Simulation summary

formula & space group & system & functional & remark & E$_{vac}$ − E$_{F}$ [eV] & experiment \\
\hline
nickel bismuthide & Cmcm & (100) surface, 5.5 Å film & DFT-LDA & - & 4.44 & - \\
IrRhCoCu & P3m1 & (11-20) surface, 4.0 Å film & r2SCAN meta-GGA & doubtful & 4.46 & - \\
titanium ditelluride & R-3m & two-dimensional (2D) nanosheet, 2 layers & r²SCAN+D3(BJ) & - & 4.95 & TiTe2 (1T-CdI2 type, P-3m1): work function = 5.5 eV ((001) face, very-low-energy electron diffraction) \\
Ti4InSbN2 & P-6m2 & (11-20) surface, 6.3 Å film & HSE06 hybrid DFT & - & 3.65 & - \\
RuRhNi$_{2}$ & I-4m2 & (100) surface, 7.2 Å film & DFT (PBEsol) & - & 5.14 & - \\
AuCu$_{4}$ & Immm & (010) surface, 7.1 Å film & r2SCAN meta-GGA & - & 4.48 & - \\
Cs3Rb2AuBi2 & R-3m & (10-10) surface, 9.1 Å film & DFT (PBEsol) & - & 2.05 & - \\
face-centered cubic nickel & - & (110) surface, 4.9 Å film & r2SCAN meta-GGA & - & 4.27 & work function = 5.04 eV (fcc, single crystal, (110) face, photoemission) \\
WNi$_{2}$Cu & P4/mmm & (110) surface, 3.8 Å film & r2SCAN meta-GGA & - & 4.67 & - \\
CaMgAuIn & - & (110)-oriented slab, about 12 Å thick (on the ordered crystal's own axes), with Al for the outermost In & HSE12s & - & 3.84 & - \\
Mg$_{2}$HfPt$_{3}$ & P-3m1 & (10-10) surface, 3.9 Å film & rev-vdW-DF2 & - & 3.87 & - \\
LaCu2GaGe & P4/nmm & (100) surface, 8.4 Å film & DFT-LDA & - & 4.18 & - \\
Ba2NiCu & R3m & (11-20) surface, 4.3 Å film & SOGGA & - & 2.49 & - \\
RuRh$_{2}$Pt & P4mm & (110) surface, 7.6 Å film & DFT (PBEsol) & - & 5.30 & - \\
Nb$_{4}$AuSiC$_{2}$ & P-6m2 & (11-20) surface, 7.9 Å film & r2SCAN meta-GGA & - & 3.97 & - \\
SrMg$_{2}$Zn$_{2}$ & I4/mmm & (100) surface, 13.3 Å film & HSE06 hybrid DFT & - & 3.31 & - \\
CoAg$_{2}$Al$_{2}$ & R3m & (11-20) surface, 5.6 Å film & DFT (PBEsol) & - & 4.14 & - \\
TiNbRu$_{2}$ & P4/mmm & (110) surface, 8.6 Å film & r2SCAN meta-GGA & - & 4.47 & - \\
Au$_{2}$Zn$_{3}$ & Fdd2 & (100) surface, 4.6 Å film & DFT (PBEsol) & - & 4.67 & - \\
Ti$_{6}$CN$_{3}$ & P2$_{1}$/m & (001) surface, 8.3 Å film & r2SCAN meta-GGA & - & 3.55 & - \\
PtAg$_{2}$ & - & (10-11)-oriented slab, about 11 Å thick ({511} on the underlying cubic axes), with Au for the outermost Ag & TASK & - & 4.82 & - \\
AuO & I4$_{1}$/a & (110) surface, 12.0 Å film & DFT (PBEsol) & - & 6.07 & - \\
ordered Ba$_{0.5}$Sr$_{0.25}$Ca$_{0.25}$ & P4mm & (110) surface, 6.8 Å film & HISS+SOC & - & 2.35 & - \\
Ag$_{2}$In$_{3}$ & C2/m & (100) surface, 4.5 Å film & r2SCAN meta-GGA & - & 4.18 & - \\